First-principles data

| Formula | Symmetry | System | Method | Atomic volume [A^3/atom] | experimental value |
|---|---|---|---|---|---|
| Nb2S5 | Pmm2 | - | DFT (PBEsol) | 22.1 | - |
| Pb₂Ag₂ZrCa | P6̄2m | 6 GPa | DFT (r2SCAN) | 22.1 | - |
| In2PAs | R3m | +2.4% biaxial strain in the (11-20) plane | MACE-MPA-0 (machine-learned potential) | 28.9 | - |
| rock-salt YAs | Fm3̄m | 3 GPa | DFT (r2SCAN) | 23.9 | YAs (Fm-3m) at ambient pressure: volume = 24.21 Å³/atom (diffraction) |
| MoSSe | P-3m1 | - | DFT (LDA) | 18.2 | - |
| NiMo | R3̄m | - | EAM (force field) | 14.2 | - |
| BiNaS₂ | R3̄m | - | DFT (PBEsol) | 23.4 | - |
| Co₂PdFe | I4/mmm | -2.4% isotropic strain within the (001) plane | DFT (r2SCAN) | 12.1 | - |
| NbTiGeSi₃ | C2 | - | DFT (PBEsol) | 14.5 | - |
| In₅P₄As | Imm2 | - | DFT (PBE) | 27.0 | - |
| alpha-cristobalite GeO₂ | - | +2.4% isotropic strain within the (001) plane | DFT (LDA) | 14.2 | unstrained GeO2 (P42/mnm): volume = 9.26 Å³/atom (diffraction) |
| GaS | R-3m | - | PBE+D3(BJ) | 21.8 | GaS (P63/mmc): volume = 21.57 Å³/atom (diffraction) |